First-principles data

BaPbTi2O6 [Pmm2], neutral O interstitial, 30-atom cell by PBEsol → largest atomic shift in the host crystal 0.491 Å
InGaO3 [R-3] by PBEsol → unit-cell edge length a 5.242 Å, unit-cell parameter c 14.11 Å, density 6.899 g/cc, avg. NN distance rNN 1.988 Å, minimum interatomic distance 1.958 Å
SbN, sheet by PBE → unit-cell edge length a 3.306 Å, avg. NN distance rNN 2.106 Å, thickness d from the bottommost to the topmost atom 2.427 Å, Sb–neighbour distance averaged over the 3 closest atoms 2.107 Å
BaSrTiO4 [I4mm] by r2SCAN (remark: doubtful: it includes the strain energy of another functional's geometry) → E_form -3.31 eV atom⁻¹ [measured: BaSrTiO4 (phase not stated): formation enthalpy -2276.1 kJ/mol]
gamma-yttrium pyrosilicate(0 1 0), t_film = 16.2 Å by PBE → CBM depth below vacuum 2.22 eV
TiVGeSi₃ [C2] by AM05 → mean density of states in a window of roughly ±0.2 eV centred on EF 0.338 states/eV per atom
AlVC₂ [P3m1] by MACE-MPA-0 (machine-learned potential) → bulk elastic modulus 157 GPa
Fe₂AlB₂(1 0 0) [Cmmm], t_film = 8.7 Å by PBEsol → avg. NN distance rNN 1.972 Å, slab thickness d between the centres of the outermost atoms 7.277 Å, minimum interatomic distance 1.747 Å
TiO2-II [Pbcn] by HSE06 → calculated largest Eg near the Fermi energy 4.139 eV, calculated electronic gap between occupied and empty levels 4.139 eV [measured: TiO2 (Pbcn): optical gap 3.18 eV (nanostructure, roughly, taken as an indirect gap, at an unstated temperature, by EELS and diffuse reflectance, on a nanocrystalline powder)]
LaAgO₂(112̄0) [R3̄m], t_film = 5.7 Å by HSE06@PBE → CBM depth below vacuum 1.42 eV
Ti₂MnCo [Fm3̄m], neutral titanium monovacancy (VTi), relative to the pure elements, supercell of 32 atoms by SevenNet-0 (machine-learned potential) → formation enthalpy 2.88 eV
gamma-gallium selenide, neutral selenium self-interstitial (Seᵢ), +2% biaxial strain in the (0001) plane, 64-atom supercell by PBE+D3(BJ) → calculated largest Eg near the Fermi energy 0.253 eV, calculated electronic gap between occupied and empty levels 0.253 eV [measured: undoped GaSe (R3m): band gap 2.1 eV (Photoluminescence)]
KCdSb [P4/nmm], (100) surface, 19.2 Å film by PBEsol → calculated band-gap energy 0.27 eV
YCu₄Al₈ [Immm], neutral aluminum monovacancy (VAl) (10-fold site), 26-atom supercell by PBE → mean density of states in a window of roughly ±0.4 eV centred on EF 0.268 states/eV per atom
Au (gold) [Fm3̄m], (3 1 1) surface plane, t_film = 11.1 Å by PBE (remark: doubtful: it includes the strain energy of another functional's geometry) → γ_surf 0.92 J m-2 [measured: Au (fcc, Fm-3m): mean surface energy 1.4 J/m² (solid surface tension)]
D1a MoNi₄(1 1 0), t_film = 4.1 Å by LDA → work function Φ 4.61 eV
C-type lutetium pyrosilicate(1 1 0), t_film = 10.6 Å by PBE → γ_surf 0.96 J m-2
WS₂ (tungsten disulfide), neutral tungsten monovacancy (VW) in a sheet, S-rich case, periodic cell with 36 atoms by PET-OMat-S (machine-learned potential) → formation enthalpy 3.28 eV
ordered CuIn₀.₅Al₀.₅O₂ [P3̄m1] by PBEsol → lowest ω_opt(Γ) (< 0 if imaginary) 50.88 cm-1, mean clamped-ion dielectric constant 5.544
Cs₂PdI₆(1 0 0) [I4/mmm], t_film = 18.5 Å by PBEsol → CBM depth below vacuum 5.35 eV
ordered Ge₀.₅Si₀.₅O₂(0 1 0) [P2₁2₁2], t_film = 9.4 Å by HSE06 → calculated minimum vertical band gap 4.917 eV
quartz (silica) [P3₂21] by PBEsol → volume per atom 12.9 Å³/atom [measured: volume 12.62 Å³/atom (diffraction)]
ordered Sn₀.₅Si₀.₅O₂(0 1 0) [Cmmm], t_film = 9.8 Å by HSE06@PBE → calculated band-gap energy 2.86 eV
LaFeSi(1 0 0) [P4/nmm], t_film = 10.1 Å by PBE (remark: doubtful) → work function Φ 2.76 eV [measured: LaFeSi (P4/nmm): work function 3.2 eV (powder)]
ordered Zr₀.₅Ti₀.₅O₂(0 1 0) [P2/c], t_film = 11.0 Å by HSE06 → calculated band-gap energy 4.38 eV [measured: bulk Zr0.5Ti0.5O2 (alloy, Pbcn): band gap 3.65 eV (diffuse reflectance at room temperature)]
NaAuPb [Fmmm] by r2SCAN+rVV10+SOC (remark: doubtful: it includes the strain energy of another functional's geometry) → E_form -0.21 eV atom⁻¹
TeSe [P4/mmm] by PET-OMat-S (machine-learned potential) → volume per atom 27.8 Å³/atom
ordered PdGe₀.₅Si₀.₅(1 0 0) [Pmma], t_film = 7.3 Å by PBEsol → work function Φ 4.78 eV
CuMnSb [I-4m2], Bi substituting for Sb, 1 in 8 by PBEsol → substitution energy 0.62 eV
wurtzite MgTe [P63mc], (11-20) surface, 13.7 Å film by r2SCAN → avg. NN distance rNN 2.756 Å, slab thickness d between the centres of the outermost atoms 11.79 Å, minimum interatomic distance 2.713 Å
beta-MoSi2 [P6222], (0001) surface, 4.4 Å film by HSE06 → work function Φ 4.12 eV [measured: MoSi2 (I4/mmm): work function 4.73 eV]
GeSiCSn [P3m1], neutral germanium monovacancy (VGe), relative to the pure elements, supercell of 36 atoms by PBE → formation enthalpy 1.78 eV